Simulation summary

* SrCaC2O6 [No. 2]: DFT-r2SCAN V/N 12.8 Å^3/atom; vs measured: SrCaC2O6 (Pmc21): volume 12.24 Å³/atom (diffraction)